Simulation summary

| Compound | Space group | Case | experimental value | Theory | Remark | Result |
|---|---|---|---|---|---|---|
| CeIn2O6Pb | R32, No. 155 | - | - | GGA-PBE | - | volume 14.4 Å3/atom |
| HfS5W | Pmn2_1, No. 31 | at 2.5 GPa | - | GGA-PBE | - | N(E) within ~0.4 eV of E_F 0.356 states/eV per atom |
| Co12Hf2P7 | P-6, No. 174 | - | - | GGA-PBEsol | - | E_f -0.89 eV per atom |
| zinc blende Sn0.5Ge0.5 | - | - | - | GGA-PBEsol | - | Hill shear modulus 27.03 GPa; isotropic Young's modulus in the Voigt–Reuss–Hill (VRH) scheme 68.00 GPa; second-order elastic constant C11 72.66 GPa; second-order elastic constant C12 33.85 GPa; second-order elastic constant C44 33.76 GPa |
| Fe2IrOsTa4 | R-3m, No. 166 | - | - | PET-OMat-S (machine-learned potential) | - | K_0 231 GPa |
| body-centered cubic Ti | - | - | - | TPSS | doubtful: it includes the strain energy of another functional's geometry | ΔE vs. HCP 109.9 meV/atom |
| ordered In0.75Ga0.25 | Cmmm, No. 65 | - | - | PET-OMat-S (machine-learned potential) | - | K_0 41 GPa |
| F8HfNa3 | Cmcm, No. 63 | - | - | GGA-PBE | doubtful | unit-cell parameter b 14.47 Å; average distance from the Hf site to its 6 nearest neighbors 2.023 Å |
| CuGeSTe | R3m, No. 160 | - | - | GGA-PBEsol | - | E_f -0.09 eV per atom |
| BiInZn6 | R-3m, No. 166 | - | - | GGA-PBE | - | volume 20.0 Å3/atom |
| FeLaO6SrTi | F-43m, No. 216 | -0.75% uniaxial strain along [111] | - | GGA-PBEsol | - | net spin moment 0.10 μB per atom |
| zinc blende GaP | F-43m, No. 216 | - | hole mass = 0.6 m_e (weighted average) | GGA-PBE | - | directional harmonic mean hole mass ⟨1/m_h*⟩⁻¹ 0.198 m0 |
| half-Heusler AuScSn | - | - | - | GGA-PBE | - | Hill shear modulus 43.84 GPa; isotropic Young's modulus in the Voigt–Reuss–Hill (VRH) scheme 113.2 GPa; second-order elastic constant C11 132.8 GPa; second-order elastic constant C12 68.69 GPa; second-order elastic constant C44 54.09 GPa |
| BiSc2InN4 | P4/mmm | +2% biaxial strain in the (001) plane | - | GGA-PBEsol | - | calculated VBM–CBM gap 0.00 eV |
| S2SeZn3 | C222, No. 21 | +1.2% uniaxial strain along [010] | - | GGA-PBE | - | volume 19.3 Å3/atom |
| ordered Sn0.5Si0.5C | P3m1, No. 156 | - | - | GGA-PBEsol | - | second-order elastic constant C13 63.28 GPa; second-order elastic constant C33 417.3 GPa; second-order elastic constant C44 94.30 GPa |
| D022-TiGa3 | I4/mmm | +0.8% biaxial strain in the (100) plane | - | GGA-PBEsol | doubtful | out-of-plane strain ε_⊥ for the (100) orientation -0.544 % |
| ordered In0.125Ga0.625Sc0.25N | P-42m, No. 111 | -2% uniaxial strain along [001] | - | GGA-PBEsol | - | cell length a 4.664 Å; c-axis length 9.177 Å; density 5.535 g cm⁻³; mean NN distance 1.985 Å; minimum first-shell distance around Ga 1.953 Å; first-shell Ga bond distance (max.) 1.967 Å |
| fcc Ir | Fm-3m | - | Ir (Fm-3m): product of resistivity and mean free path = 3.8 10⁻¹⁶ Ω m² (film, 295 K, by Fuchs' model, Fuchs-Sondheimer fit of resistivity against thickness) | GGA-PBEsol | - | N(E) within ~0.2 eV of E_F 0.958 states/eV per atom; mean Fermi velocity ⟨v_F⟩ 7.604 10⁵ m/s; direction-averaged Drude plasma frequency 10.44 eV; direction-averaged ρλ 3.741 10⁻¹⁶ Ω m² |
| cubic perovskite CdCsF3 | Pm-3m, No. 221 | +2% biaxial strain in the (111) plane | - | GGA-PBE | - | wavenumber of the lowest-lying optical phonon at the Brillouin zone centre (negative if imaginary) 64.60 cm^-1; mean clamped-ion dielectric constant 2.600; zero-frequency electronic refractive index (directional average) 1.612; Δn (n_e − n_o) -0.003 |
| CdHgSe3Zn | Imm2, No. 44 | - | - | PET-OMAD-S (machine-learned potential) | - | volume 26.3 Å3/atom |
| CdZn3O4 | P4/mmm | - | - | GGA-PBE | doubtful: it includes the strain energy of another functional's geometry | E_f -1.11 eV per atom |
| AsSSbTe2 | R3m, No. 160 | at 4 GPa | - | PBE+D3(BJ) | without LO-TO splitting | highest phonon wavenumber at q = 0 (without LO–TO splitting) 221 cm^-1 |
| Al2CuNi | P4/mmm, No. 123 | +4.5% biaxial strain in the (001) plane | - | GGA-PBE | - | cell length a 3.060 Å; c-axis length 5.606 Å; density 5.575 g cm⁻³; mean NN distance 2.563 Å; minimum first-shell distance around Al 2.548 Å; first-shell Al bond distance (max.) 3.060 Å |